Computed values

| Crystal | Symmetry | Case | Theory | Atomic volume [Å3/atom] | experiment |
|---|---|---|---|---|---|
| CsHf(OH)5 | P-1 | - | r2SCAN | 12.3 | - |
| La5LuGe2 | Amm2 | - | r2SCAN | 32.5 | - |
| Ag3PF6 | P-31m | - | r2SCAN+rVV10 | 13.6 | - |
| LuIr3B2 | P6/mmm | - | r2SCAN | 13.2 | - |
| Zr3Ga | Pm-3m | - | r2SCAN | 20.5 | - |
| Mg2HgSb2 | P3m1 | - | r2SCAN+rVV10 | 26.0 | - |
| La6UO12 | R-3 | - | r2SCAN | 16.7 | volume = 16.62 Å³/atom (diffraction) |
| LiN | Immm | - | r2SCAN | 9.1 | - |
| BiSeI | Pnma | - | r2SCAN+rVV10 | 33.0 | volume = 32.34 Å³/atom (293 K, diffraction) |
| BPN2 | P2_1 | - | r2SCAN | 9.4 | - |
| TiO(OH)2 | Pbam | - | r2SCAN | 8.6 | - |
| BaZnSb | P3m1 | - | r2SCAN+rVV10 | 30.4 | - |
| tetragonal Pt2Si | - | - | r2SCAN | 15.4 | volume = 15.49 Å³/atom (diffraction) |
| Tc3As7 | R3 | - | r2SCAN | 18.5 | - |
| Ho2RuGa | P4/mmm | - | r2SCAN | 20.7 | - |
| RaAg2GeSe4 | I222 | - | r2SCAN+rVV10 | 27.3 | - |
| K3Li2Th3P4 | P-3m1 | - | r2SCAN+rVV10 | 29.8 | - |
| Ca2YN2 | P-3m1 | - | r2SCAN | 19.9 | - |
| Ni2BeGe2 | P-3m1 | - | r2SCAN | 12.4 | - |
| PbMg(CO3)2 | R-3 | - | rev-vdW-DF2 | 11.8 | - |
| MgHfGe2Te6 | R3 | - | r2SCAN+rVV10 | 31.1 | - |
| BaLaBi | I4/mmm | - | r2SCAN+rVV10 | 39.4 | - |
| CsCl-type TmCd | Pm-3m | - | r2SCAN | 24.7 | volume = 24.21 Å³/atom (diffraction) |
| Sc2AlO3(BO3) | P21/m | - | PBEsol | 11.2 | - |
| Ca2PdC3 | P-3m1 | - | r2SCAN | 18.9 | - |
| KPb2 | Imma | - | PBEsol | 35.1 | KPb2 (P63/mmc): volume = 34.44 Å³/atom (diffraction) |
| RbLiCl2 | I-42d | - | r2SCAN+rVV10 | 25.9 | - |
| YAgTe2 | P-3m1 | - | r2SCAN+rVV10 | 28.5 | - |
| CsCuI2 | I-4m2 | spin polarisation off | r2SCAN+rVV10 | 35.8 | - |
| HfMoAl | Cmcm | - | r2SCAN | 17.5 | - |
| PaRuSn | Pnma | - | r2SCAN | 22.1 | - |
| YC2 | C2/m | - | r2SCAN | 13.2 | YC2 (I4/mmm): volume = 13.95 Å³/atom (diffraction) |